DFT results

[PBEsol] Zr₅Te [#65], 8 GPa (remark: without LO-TO splitting): highest optical phonon frequency at Γ = 214 cm⁻¹
[PBEsol] AlSc₂Cu₃O₆ [#12]: vt (polycrystal) = 3.392 km/s, Debye temperature from elastic constants = 499.9 K
[r2SCAN] Zn3In [P63/mmc]: mean atomic volume = 17.7 A^3/atom
[LMBJ] Sc₂ZnGeN₄ [#6]: CBM effective mass = 0.31 mₑ
[r2SCAN] InCu [#194], +1.5% strain applied along the [11̄00] axis: a-axis length = 4.211 Å, crystal density = 7.953 g/cc, mean NN distance = 2.584 Å, maximum distance from Cu to its first-shell neighbors = 2.711 Å, average Poisson strain = -0.672 %
[HSE06] HgCd₂Te₃ [#36]: computed Eg (direct) = 1.014 eV
[MACE-MPA-0 (machine-learned potential)] Cu₅Ag [#123] (remark: without LO-TO splitting): highest optical phonon frequency at Γ = 225 cm⁻¹
[PBEsol] Y₄AsSb₃ [#65]: bulk elastic modulus = 69 GPa
[PBEsol] Al₂CuRu [#65]: bulk elastic modulus = 175 GPa
[r2SCAN] GaInN₂ [#31]: lowest optical-branch frequency at the BZ center (negative for an imaginary mode) = 98.78 cm⁻¹, direction-averaged lattice contribution to the thermal conductivity at 300 K = 66.57 W m⁻¹ K⁻¹, average κL at 300 K (isotopically pure) = 70.51 W m⁻¹ K⁻¹
[MACE-MPA-0+D3(BJ) (machine-learned potential)] GaPbCsCl₆ [#149]: C44 = 6.83 GPa, polycrystalline Poisson's ratio ν (Hill average) = 0.399, longitudinal wave speed cL in a polycrystal = 2.503 km/s, vt (polycrystal) = 1.025 km/s, Debye temperature from elastic constants = 105.6 K
[HSE06] SnTa₂ [#139]: average DOS within approximately ±0.2 eV of the Fermi level = 0.302 states/eV per atom, average electron speed at the Fermi level = 6.910 10⁵ m/s
[HSE06] scheelite-type lead tungstate [#88]: computed band gap = 4.59 eV; vs experimental value: optical gap 4.2 eV (room-temperature reflectance maximum)
[HSE06] Mg3Nb2O8 [C2/m], -3% uniaxial strain along [001]: computed band gap = 6.13 eV
[PBEsol] Al₅CuPt₂ [#6]: resistivity ρ at 300 K = 19.0 micro-ohm cm
[HSE06] RbClF₆ [#166]: computed Eg (direct) = 4.545 eV